DFT results

HSE06 run on rhombohedral MgZrO₃ in R3̄, magnesium-site aluminum (Al_Mg), site fraction 1/8 finished: calculated widest DOS gap near the Fermi level E_F = 4.598 eV, calculated E_LUMO − E_HOMO = 1.510 eV, net magnetic moment of the simulation cell (spin only) = 1 μB, maximum local spin moment = 0.170 μB
HSE06 run on monoclinic AgCdAlTe₃ in Cm finished: calculated widest DOS gap near the Fermi level E_F = 1.284 eV, calculated E_LUMO − E_HOMO = 1.284 eV
HSE06 run on BaCoP2O7 in P-1, Sn substituting for P (site 2 of 2), 1 in 8 finished: calculated widest DOS gap near the Fermi level E_F = 2.035 eV, calculated E_LUMO − E_HOMO = 2.035 eV, net magnetic moment of the simulation cell (spin only) = 13 μB, maximum local spin moment = 3.044 μB
AM05 run on hexagonal Y₃CuSnSeS₆ in P6₃, distant pair finished: calculated widest DOS gap near the Fermi level E_F = 1.595 eV, calculated E_LUMO − E_HOMO = 1.595 eV
B3PW91 run on KBS2 in R-3c, No. 167, substitutional Rb impurity at the K site, 1 in 6 finished: calculated widest DOS gap near the Fermi level E_F = 4.240 eV, calculated E_LUMO − E_HOMO = 4.240 eV
HSE03 run on monoclinic MgZnMo₂O₈ in P2, molybdenum-site tantalum (Ta_Mo) (site 1 of 2), site fraction 1/4 finished: calculated widest DOS gap near the Fermi level E_F = 3.239 eV, calculated E_LUMO − E_HOMO = 0.000 eV, net magnetic moment of the simulation cell (spin only) = 1 μB, maximum local spin moment = 0.211 μB
DD-PBE0 run on tetragonal perovskite SnTiO₃ in P4mm, tin-site copper (Cu_Sn), site fraction 1/8 finished: calculated widest DOS gap near the Fermi level E_F = 1.788 eV, calculated E_LUMO − E_HOMO = 1.788 eV, net magnetic moment of the simulation cell (spin only) = 1 μB, maximum local spin moment = 0.661 μB; vs experimental value: undoped SnTiO3 (R-3): band gap = 1.82 eV (powder, diffuse reflectance)
HSE06 run on Cd7ZnS2Se6 in Pm, Te substituting for S (next to 3 Cd and 1 Zn), 1 in 4 finished: calculated widest DOS gap near the Fermi level E_F = 1.465 eV, calculated E_LUMO − E_HOMO = 1.465 eV
r2SCAN+rVV10 run on trigonal Ba₃Ti₂PbO₉ in P3̄m1, neutral antisite lead on the titanium sublattice (Pb_Ti), periodic cell with 30 atoms finished: calculated widest DOS gap near the Fermi level E_F = 2.132 eV, calculated E_LUMO − E_HOMO = 2.132 eV
HSE06 run on MgAgAs-type LuPtSb, platinum-site cobalt (Co_Pt), site fraction 1/8 finished: calculated widest DOS gap near the Fermi level E_F = 0.577 eV, calculated E_LUMO − E_HOMO = 0.000 eV
HSE06@PBE run on orthorhombic LiTaO₃ in Cmcm, tantalum-site molybdenum (Mo_Ta), site fraction 1/6 (remark: doubtful) finished: calculated widest DOS gap near the Fermi level E_F = 2.962 eV; vs experimental value: undoped LiTaO3 (R3c): band gap = 4.7 eV
HSE06 run on ZnPo in F-43m, Au substituting for Zn, 1 in 16 finished: calculated widest DOS gap near the Fermi level E_F = 0.204 eV, calculated E_LUMO − E_HOMO = 0.000 eV
r2SCANh run on trigonal BaCuO₆I in P312, neutral interstitial lithium (Liᵢ), periodic cell with 54 atoms finished: calculated widest DOS gap near the Fermi level E_F = 1.641 eV, calculated E_LUMO − E_HOMO = 0.000 eV, net magnetic moment of the simulation cell (spin only) = 11 μB, maximum local spin moment = 1.054 μB
HSE06+D3(BJ) run on monoclinic Bi₃SbSe₃Te₃ in Cm, bismuth-site hafnium (Hf_Bi) (site 2 of 3), site fraction 1/9 finished: calculated widest DOS gap near the Fermi level E_F = 0.614 eV, calculated E_LUMO − E_HOMO = 0.000 eV
PBEsol run on Bi4Si3O12 in I-43d, Ti substituting for Bi, 1 in 8 (remark: doubtful) finished: calculated widest DOS gap near the Fermi level E_F = 2.714 eV; vs experimental value: undoped Bi4Si3O12 (I-43d): optical gap = 4.35 eV (single crystal, transmission cut-off wavelength)
HSE06 run on tetragonal Ga₂AlBN₄ in P4̄2m, neutral gallium vacancy defect (Vac_Ga), periodic cell with 32 atoms finished: calculated widest DOS gap near the Fermi level E_F = 1.950 eV, net magnetic moment of the simulation cell (spin only) = 3 μB, maximum local spin moment = 0.465 μB
DD-PBE0 run on rhombohedral LuAlB₂O₆ in R3̄ finished: calculated widest DOS gap near the Fermi level E_F = 9.234 eV, calculated E_LUMO − E_HOMO = 9.234 eV
LDA run on orthorhombic Ag₂SnSiTe₄ in Fmm2, neutral silver self-interstitial (Agᵢ), periodic cell with 32 atoms finished: calculated widest DOS gap near the Fermi level E_F = 0.392 eV, calculated E_LUMO − E_HOMO = 0.000 eV
HSE06+D3(BJ) run on trigonal Sn₃GeSSe₇ in P3m1, selenium-site tellurium (Te_Se) (site 7 of 7), site fraction 1/28 finished: calculated widest DOS gap near the Fermi level E_F = 0.509 eV, calculated E_LUMO − E_HOMO = 0.509 eV
HSE06 run on Cu2ZnSnS4 in I-4, I substituting for S, 6.25% I finished: calculated widest DOS gap near the Fermi level E_F = 0.465 eV, calculated E_LUMO − E_HOMO = 0.000 eV
r2SCANh run on β-HgS in F-43m finished: calculated widest DOS gap near the Fermi level E_F = 0.370 eV, calculated E_LUMO − E_HOMO = 0.370 eV; vs experimental value: HgS (F-43m): optical gap = 0.54 eV (film, absorption edge from transmission and reflection)
HSE06 run on AgRhGeS4 in Imma, neutral Ge vacancy, 28-atom cell (remark: doubtful: the moment doesn't fit the electron count, so bands are partly filled on this k-mesh) finished: calculated widest DOS gap near the Fermi level E_F = 0.312 eV, calculated E_LUMO − E_HOMO = 0.000 eV, net magnetic moment of the simulation cell (spin only) = 2.5 μB, maximum local spin moment = 0.445 μB
MS2 run on monoclinic ordered CdS₀.₄Se₀.₆ in Cm finished: calculated widest DOS gap near the Fermi level E_F = 0.936 eV, calculated E_LUMO − E_HOMO = 0.936 eV
HSE06 run on triclinic KAuBr₆ in P1̄, potassium-site barium (Ba_K), site fraction 1/4 finished: calculated widest DOS gap near the Fermi level E_F = 2.267 eV, calculated E_LUMO − E_HOMO = 0.000 eV
DD-PBE0 run on Ba4NiO6 in R-3c, neutral Ba vacancy (6-fold site), 44-atom cell finished: calculated widest DOS gap near the Fermi level E_F = 1.819 eV, calculated E_LUMO − E_HOMO = 0.026 eV, net magnetic moment of the simulation cell (spin only) = 2 μB, maximum local spin moment = 0.314 μB
HSE06 run on orthorhombic Sr₂CdO₃ in Imm2, cadmium-site gallium (Ga_Cd), site fraction 1/5 finished: calculated widest DOS gap near the Fermi level E_F = 2.302 eV, calculated E_LUMO − E_HOMO = 0.000 eV
PBEsol run on orthorhombic Fr₂TlTaO₄ in Imm2, oxygen-site sulfur (S_O) (5-fold site), x_S = 6.25% (remark: doubtful: the cell isn't fully relaxed) finished: calculated widest DOS gap near the Fermi level E_F = 3.451 eV, calculated E_LUMO − E_HOMO = 3.451 eV
HSE06 run on Cu2Ga2SeTe3 in C2, neutral Se vacancy, 32-atom cell finished: calculated widest DOS gap near the Fermi level E_F = 0.949 eV, calculated E_LUMO − E_HOMO = 0.949 eV
DD-r2SCANH run on trigonal Mg₃Cd₃Se₄Te₂ in P3m1, tellurium-site antimony (Sb_Te) (next to 4 Cd), site fraction 1/8 (remark: doubtful) finished: calculated widest DOS gap near the Fermi level E_F = 0.941 eV, net magnetic moment of the simulation cell (spin only) = 0.000 μB, maximum local spin moment = 0.000 μB
PBEsol run on trigonal RaAlO₆I in P312, neutral iodine self-interstitial (Iᵢ), periodic cell with 27 atoms (remark: doubtful: the cell's symmetry or starting geometry may have kept it from a lower structure) finished: calculated widest DOS gap near the Fermi level E_F = 2.298 eV, calculated E_LUMO − E_HOMO = 0.102 eV
SCAN+rVV10 run on tetragonal Ba₃Sc₂Cu₂O₅S₂ in I4/mmm finished: calculated widest DOS gap near the Fermi level E_F = 1.993 eV, calculated E_LUMO − E_HOMO = 1.993 eV; vs experimental value: band gap = 3.27 eV (powder, diffuse reflectance)
HSE06 run on monoclinic ordered Sn₀.₃₇₅Si₀.₆₂₅ in Pm, tin-site aluminum (Al_Sn) (site 1 of 3), site fraction 1/12 finished: calculated widest DOS gap near the Fermi level E_F = 0.673 eV, calculated E_LUMO − E_HOMO = 0.000 eV